DFT results

RhCo (R-3m, No. 166), (11-20) facet, 6.5 Å thick film | PBEsol | WF: 4.56 eV
Ta5MoC6 (C2/m, No. 12), (100) facet, 9.4 Å thick film | r2SCAN | WF: 4.19 eV
Hf2MnCo (P4/mmm, No. 123), (110) facet, 4.4 Å thick film | PBE (remark: doubtful) | WF: 3.93 eV
NiAl3 (C2/m), (010) surface, 5.6 Å film | WC | WF: 4.14 eV
Ti3Co2NiSi3 (Amm2, No. 38), (110) facet, 3.5 Å thick film | PBEsol | WF: 3.85 eV
tetragonal BaFe2As2 (I4/mmm), (101) surface, 11.4 Å film | PBE (remark: doubtful) | WF: 4.09 eV; vs experiment: BaFe2As2 (122-type iron arsenide, I4/mmm): work function 1.8 eV ((001) face, photoemission spectroscopy)
eta-AuSn4 (Ccce, No. 68), (001) facet, 13.0 Å thick film | PBEsol | WF: 4.25 eV
marcasite-type CuSe2, (100) facet, 9.9 Å thick film | PBEsol | WF: 4.99 eV
3R-NbS2 (R3m, No. 160), sheet, N = 4 layers | rev-vdW-DF2 | WF: 6.32 eV
Cu2GeSe4 (I-42m), (101) surface, 14.3 Å film | PBEsol | WF: 5.41 eV
TiMoSi2 (Imm2, No. 44), (100) facet, 9.2 Å thick film | PBEsol | WF: 3.88 eV
TaTiAl8 (P2/m, No. 10), (110) facet, 10.2 Å thick film | PBE | WF: 4.16 eV
Mo2AsP (Pmn21, No. 31), (100) facet, 8.2 Å thick film | WC | WF: 4.25 eV
AlCu (R-3m, No. 166), (10-10) facet, 4.8 Å thick film | PBEsol | WF: 4.49 eV
rocksalt HfC (Fm-3m, No. 225), (001) facet, 11.6 Å thick film | WC+SOC | WF: 4.20 eV; vs experiment: HfC (Fm-3m): work function 3.47 eV (298 K)
orthorhombic Ag3Sn, (100) facet, 7.2 Å thick film | PBE | WF: 4.44 eV
rhombohedral Bi (R-3m, No. 166), (0001) facet, 15.5 Å thick film | r2SCAN (remark: doubtful) | WF: 4.12 eV; vs experiment: Bi (R-3m): work function 4.25 eV (photoelectric)
TiSeTe (P3m1), sheet, 2 layers | PBE+D3(BJ) (remark: doubtful) | WF: 4.75 eV
Nb3S3TeSe2, sheet | r2SCAN (remark: doubtful) | WF: 5.49 eV
ruthenarsenite (RuAs), (001) facet, 6.3 Å thick film | r2SCAN | WF: 5.06 eV
SnPtTe4 (C2/m, No. 12), (100) facet, 10.9 Å thick film | PBEsol | WF: 4.59 eV
bcc Sr, (001) facet, 16.3 Å thick film | PBEsol | WF: 2.52 eV; vs experiment: Sr (phase not stated): work function 2.59 eV (polycrystal, less well substantiated, thermionic)
YN, (001) film, approximately 12 Å thick, with Sc on the outermost Y sites | LDA | WF: 4.55 eV
RuRh2CoAl4 (P4mm, No. 99), (110) facet, 4.2 Å thick film | r2SCAN | WF: 4.76 eV
Y2BNBr2 (Cm), sheet, 2 layers | PBE+D3(BJ) (remark: doubtful) | WF: 4.68 eV
3R-NbSe2, sheet, N = 2 layers | LDA | WF: 5.83 eV; vs experiment: NbSe2 (P63/mmc): work function 5.9 eV
HfZrN2 (I41/amd, No. 141), (001) facet, 6.8 Å thick film | PBE | WF: 2.18 eV
Ge2BiSb3Te8 (Pm, No. 6), sheet, N = 2 layers | rev-vdW-DF2 (remark: doubtful) | WF: 5.35 eV
SnSb2Te4, Vac_Sn^0 center in a sheet, supercell size: 28 atoms | vdW-DF | WF: 5.07 eV
CuAs2 (Pnnm, No. 58), (100) facet, 4.7 Å thick film | PBE | WF: 4.89 eV
PdNiGeSi (Pmm2, No. 25), (110) facet, 9.3 Å thick film | PBEsol | WF: 4.71 eV
NbWGe2Si2, (100) film, thickness: approx. 12 Å, indexing: ordered cell | PBEsol | WF: 4.29 eV